{"formula": "GaTb4SbS9", "sg": "#41", "xc": "RPBE", "remark": "4f levels left out", "theoretical minimum direct band gap [eV]": 2.29, "measured": "band gap 2.44 eV (orthorhombic)"}
{"formula": "kagome-staircase nickel orthovanadate", "xc": "r2SCANh", "theoretical minimum direct band gap [eV]": 3.55, "measured": "band gap 2.35 eV (Kagome staircase, commensurate antiferromagnetic state, single crystal, 1.6 K, optical absorption)"}